Simulation summary

Within B3LYP, Ta16NiBa7O48 (No. 8) is found to have an enthalpy of formation of -3.2 eV atom⁻¹.
Within r2SCAN+rVV10, zinc-blende ZnTe is found to have an enthalpy of formation of -0.5 eV atom⁻¹. When it is measured, the formation enthalpy is -120 kJ/mol, or -0.622 eV/atom (cubic).
DyCoSi (Pnma) was studied in DFT (r2SCAN), where its enthalpy of formation equals -0.7 eV atom⁻¹.
AlIn2N3 (No. 36) was studied in DFT (r2SCAN), where its enthalpy of formation equals -0.6 eV atom⁻¹.
CdCu2SiTe2Se2 (No. 5) was studied in r2SCAN+rVV10, where its enthalpy of formation equals -0.3 eV atom⁻¹.
Ga5CoNp (No. 123) was studied in DFT (r2SCAN), where its enthalpy of formation equals -0.4 eV atom⁻¹.
MgAl2C2 (P3m1) was studied in DFT (r2SCAN), where its enthalpy of formation equals 0.0 eV atom⁻¹.
Within DFT (r2SCAN), Ti4C3N (R-3m) is found to have an enthalpy of formation of -1.3 eV atom⁻¹.
Ti15FeS32 (No. 8) was studied in r2SCANh, where its enthalpy of formation equals -1.4 eV atom⁻¹.
Within DFT (r2SCAN), Cr2GaN (P63/mmc) is found to have an enthalpy of formation of -0.5 eV atom⁻¹.
Within r2SCAN+rVV10, Al2CS (No. 164) is found to have an enthalpy of formation of -0.7 eV atom⁻¹.
Within r2SCAN+rVV10, Al2SbP (P-4m2) is found to have an enthalpy of formation of -0.4 eV atom⁻¹.
Within DFT (r2SCAN), WNb2MnLi4O12 (No. 1) is found to have an enthalpy of formation of -2.5 eV atom⁻¹.
Within DFT (PBEsol), Cu2Sb (dicopper antimonide) (No. 129) is found to have an enthalpy of formation of 0.0 eV atom⁻¹. When it is measured, the formation enthalpy is -12 kJ/mol (thermochemical compilation).
PbRhSr (No. 12) was studied in DFT (r2SCAN), where its enthalpy of formation equals -0.5 eV atom⁻¹.
Within DFT (PBEsol), Zr2N (No. 136) is found to have an enthalpy of formation of -1.4 eV atom⁻¹.
Within DFT (r2SCAN), Ruddlesden-Popper Al2Ho2SrO7 is found to have an enthalpy of formation of -3.6 eV atom⁻¹.
Within DFT (r2SCAN), Ca3Ga11 (Immm) is found to have an enthalpy of formation of -0.4 eV atom⁻¹.
IrCoTa (No. 194) was studied in DFT (r2SCAN), where its enthalpy of formation equals -0.4 eV atom⁻¹.
ZrLa2N3 (No. 71) was studied in DFT (r2SCAN), where its enthalpy of formation equals -1.6 eV atom⁻¹.
LiGa(CO3)2 (R-3) was studied in r2SCAN+rVV10, where its enthalpy of formation equals -1.8 eV atom⁻¹.
AlGa2N3 (No. 36) was studied in r2SCAN+rVV10, where its enthalpy of formation equals -1.0 eV atom⁻¹.
Within DFT (r2SCAN), ReSrN3 (No. 15) is found to have an enthalpy of formation of -0.7 eV atom⁻¹.
AuBe8Ge7As16 (I-4) was studied in DFT (r2SCAN), where its enthalpy of formation equals -0.2 eV atom⁻¹.